Computed values

We ran r²SCAN on a Sr dopant on a Rb site (site 1 of 2) in BiBr6InRb2 [R3] (1 in 6) and found that its substitution energy E_sub is -0.26 eV. When BF3Na2O4S [P-1] is calculated with r2SCAN+D3(BJ), the theoretical widest band gap in the vicinity of the Fermi level is 6.663 eV and the theoretical ε(lowest unoccupied) − ε(highest occupied) is 6.663 eV. When BiSeSn [P3m1] is calculated with HSE06 (remark: doubtful: the gap is so narrow that the bands may be inverted), the m_h* (harmonic average over directions) is 0.198 m_e. We ran GGA-PBEsol on La8Pd2Se2S3O [C2/m] and found that its DOS near E_F (about ±0.4 eV) is 0.597 states/eV per atom and its La4PdSeS2–La4PdSeO2 mixing energy (P2/m endmembers as reference) is 26.05 meV per atom. When a neutral missing In atom (site 2 of 3) in GaIn3N5Sc [R3m] (30-atom cell) is calculated with r²SCAN, the M_tot per cell is 3 μ_B and the maximum site-projected spin moment is 0.760 μ_B. When Ca2Pd4CuAs3 [P-4m2] is calculated with GGA-PBEsol, the DOS near E_F (about ±0.4 eV) is 0.491 states/eV per atom. When the (001) surface of Ca2Ir2GaAl [C2/c] (6.2 Å film) is calculated with r2SCAN+D3(BJ)+SOC (remark: doubtful: it includes the strain energy of another functional's geometry), the surface energy σ is 1.42 J m-2. When CoIr4 [I4/m] is calculated with HSE12s, the DOS near E_F (about ±0.2 eV) is 0.459 states/eV per atom, the spin polarization near E_F is -7.36 % and the maximum site-projected spin moment is 2.509 μ_B. When the (110) surface of Y4CTe2 [C2/m] (10.9 Å film) is calculated with HSE06, the theoretical band-gap energy is 0.00 eV. We ran GGA-PBEsol on the AsRhSc (001) surface [Pnma] (11.2 Å film) and found that its electron work function is 3.51 eV. When Po [R-3m] is calculated with GGA-PBEsol, the V/N is 35.7 Å3/atom. In the lab, it shows a volume of 36.61 Å³/atom (diffraction). We ran HISS on Be substituting for Si in Ta2Si [I4/mcm] (25% Be) and found that its DOS near E_F (about ±0.4 eV) is 0.328 states/eV per atom.